Benchmark for NbIrGe (Pnma)

### Volume
| source | value | notes |
|---|---|---|
| experiment | 15.52 Å³/atom | diffraction |
| MACE-MPA-0 (machine-learned potential) | 15.7 Å³/atom | calculated |
| PBEsol | 15.36 Å³/atom | calculated |
| PET-OMAD-S (machine-learned potential) | 15.36 Å³/atom | calculated |
| r2SCAN | 15.58 Å³/atom | calculated |
| PBE | 15.85 Å³/atom | calculated |
| LDA | 15.08 Å³/atom | calculated |
| PET-OMat-S (machine-learned potential) | 15.91 Å³/atom | calculated |
| r2SCAN+rVV10 | 15.46 Å³/atom | calculated |